Formula & Symmetry & Functional & Mean atomic volume [Å^3/atom] & observed \\
\hline
scheelite-type BaMoO₄ & I4₁/a & B3LYP & 17.4 & volume = 16.67 Å³/atom (298 K, diffraction) \\